Computed values

compound, symmetry, system, theory, result, observed
kalsilite (KAlSiO4), "P63, hexagonal", -, PBEsol+D3(BJ), "calculated direct gap E_g,dir 4.639 eV", -
Pb2CGe, P-4m2, -, DFT (LDA), "second-order elastic constant C44 25.54 GPa; Hill shear modulus 30.57 GPa; Young's modulus E in the Hill approximation 79.58 GPa; Poisson's ratio from the Hill-averaged bulk and shear moduli 0.302; polycrystalline longitudinal elastic wave velocity v_l 3.443 km s⁻¹; speed of sound (shear waves, polycrystal) 1.835 km s⁻¹", -
pyrochlore La2Ti2O7, Fd-3m, +2% biaxial strain in the (001) plane, DFT-PBEsol, V/N 12.9 Å³ per atom, unstrained La2Ti2O7 (P21): volume 12.65 Å³/atom (diffraction)
HfLiGe, I4/mmm, -, DFT-PBEsol, mass density 8.482 g/cc; average nearest-neighbour interatomic distance 2.682 angstrom; lattice parameter a 3.743 angstrom; cell length c 14.43 angstrom; average nearest-neighbor distance at the 12-coordinate Li site 2.838 angstrom, -